With r2SCAN0, we obtain for BeI2 (space group I4_1/acd) a calculated smallest direct gap of 6.12 eV.

Calculations on Cu2SnS3 (space group Cc) with MS2 (remark: without LO-TO splitting) yield a highest Γ-point phonon frequency of 344 cm-1.

Calculations on Cs2AgVS4 (space group Fddd) (lattice parameters and atomic positions from r2SCAN+rVV10) with G0W0 and the Bethe-Salpeter equation, for the lowest exciton, which may be dark or indirect (remark: estimated for the indirect exciton, with the direct one at 1.82 eV) yield a calculated optical band gap of 1.66 eV.

With revPBE+D3, we obtain for Ni2ZrSn (space group Fm-3m) a volume per atom of 15.0 A^3/atom. As measured, it has a volume of 15.45 Å³/atom (diffraction).

Calculations on PdGa (space group P2_13) with revTPSS yield a volume per atom of 14.5 A^3/atom. As measured, PdGa (P213) has a volume of 14.68 Å³/atom (295 K, diffraction).

Calculations on CaGeO3 perovskite (space group Pnma) with PBE0 yield a ΔH_f of -2.32 eV per atom. Experiment gives CaGeO3 (triclinic, P-1) a formation enthalpy of -1285.3 kJ/mol, or -2.6642 eV/atom (298 K).

Calculations on GdIr2 (space group Fd-3m) with HSE06 yield a volume per atom of 17.9 A^3/atom. As measured, it has a volume of 17.93 Å³/atom (diffraction).

With LDA, we obtain for CuSiO3·H2O dioptase an isotropic shear modulus of 43.3 GPa, an isotropic Young's modulus of 113 GPa, a Poisson's ratio (polycrystalline average) of 0.311, a stiffness matrix element C11 of 161 GPa, a stiffness matrix element C12 of 75.1 GPa and a stiffness matrix element C13 of 61.8 GPa.

With r2SCAN0, we obtain for BaIn2O4 (space group P2_1/c) a volume per atom of 14.5 A^3/atom. When it is measured, the volume is 14.68 Å³/atom (diffraction).

Calculations on β-GeS2 with PBE0 (remark: it relaxed far from the starting structure) yield a calculated energy band gap of 4.26 eV. Experimentally, GeS2 (amorphous) has an optical gap of 3.15 eV.

Calculations on pyrite CoS2 with BEEF-vdW yield a magnetic moment of 0.33 Bohr magnetons per atom. Experiment gives it a saturation moment per atom of 0.31 μB.

Calculations on HgSO4 (space group Pmn2_1) with B3LYP yield a lattice parameter a of 6.587 angstrom, a unit cell dimension b of 4.968 angstrom and a lattice parameter c of 5.020 angstrom. Measurements on HgSO4 (Pmn21) find a = 6.572, b = 4.778, c = 4.812 Å (diffraction, on the paper's own axes).

Calculations on InP (lattice parameters and atomic positions from r2SCAN+rVV10) with G0W0 from HSE06 yield a calculated smallest direct gap of 1.59 eV. Experimentally, it has a band gap of 1.35 eV (300 K).

With SCAN, we obtain for blythite (Mn5Si3O12) a calculated energy band gap of 1.22 eV.

With revPBE, we obtain for CsIO3 (space group R3m) a lattice parameter a of 6.955 angstrom and a lattice parameter c of 9.156 angstrom. Measurements on CsIO3 (R3m) find a = 6.605, c = 8.087 Å (296 K, diffraction).

With PBE+D3, we obtain for orthorhombic NaBF4 a calculated energy band gap of 7.97 eV.

With HSE06, we obtain for post-perovskite CaPtO3 a K_0 of 170 GPa.

With BEEF-vdW, we obtain for calciotantite (CaTa4O11) a volume per atom of 13.2 A^3/atom. Experimentally, it has a volume of 12.81 Å³/atom (diffraction).

Calculations on alpha-GaAsO4 with r2SCAN yield a cohesive energy of 4.50 eV per atom.

With evGW0, we obtain for pyrope (Mg3Al2Si3O12) (at the r2SCAN geometry) a calculated smallest direct gap of 9.03 eV. Experimentally, Mg3Al2Si3O12 (Ia-3d) has a band gap of 8.7 eV (pyrope, 300 K, normal-incidence specular reflectance).

With r2SCAN+D3, we obtain for OsSb2 (space group Pnnm) a volume per atom of 21.4 A^3/atom. Experimentally, OsSb2 (Pnnm) has a volume of 20.95 Å³/atom (diffraction).

Calculations on B20 FeGe with r2SCAN+D3 yield a v_L of 5.35 km/s, a transverse sound velocity of 3.15 km/s and a Debye temperature T_D of 446 K. Experiment gives it a Debye temperature of 390 K (cubic B20, single crystal, calorimetric, low-temperature specific heat).

Calculations on ZnWO4 (space group P2/c) with optB86b-vdW (remark: without LO-TO splitting) yield a highest Γ-point phonon frequency of 876 cm-1. Experimentally, it has a highest zone-centre phonon of 908 cm⁻¹ (wolframite, monoclinic, powder, 300 K, Raman scattering).

With PET-OMat (a learned potential that was trained on PBE), at its own relaxed structure and not DFT's, we obtain for B20 FeSi a volume per atom of 11.0 A^3/atom.

With HSE06, we obtain for K2SiO3 (space group P2_1/c) (remark: it relaxed far from the starting structure) a ΔH_f of -2.40 eV per atom. As measured, K2SiO3 (phase not stated) has a formation enthalpy of -365.9 kcal/mol (298 K).

With vdW-DF2, we obtain for EuCdGeSe4 (space group Ama2) a volume per atom of 30.4 A^3/atom.

With PBE0, we obtain for CoGa2O4 (space group Imma) a lattice parameter a of 5.790 angstrom, a unit cell dimension b of 5.928 angstrom and a lattice parameter c of 8.348 angstrom.

With r2SCANh, we obtain for ZrO2 (space group P42/nmc) a ΔH_f of -3.75 eV per atom. Experiment gives ZrO2 (baddeleyite, P21/c) a formation enthalpy of -1097.5 kJ/mol, or -3.7915 eV/atom (298.15 K).

With rVV10, we obtain for cubic diamond (C) (remark: without LO-TO splitting) a highest Γ-point phonon frequency of 1283 cm-1. Experimentally, it has a highest zone-centre phonon of 1332 cm⁻¹ (diamond, single crystal, T2g, Raman).

With r2SCANh, we obtain for ReCl3 (space group R-3m) a calculated energy band gap of 1.65 eV.

With optB88-vdW, we obtain for CsCl-type CsAu (space group Pm-3m) a ΔH_f of -0.49 eV per atom.

With r2SCANh, we obtain for rock-salt YbSe a calculated energy band gap of 0.35 eV. In the lab, it shows an optical gap of 1.5 eV (optical absorption).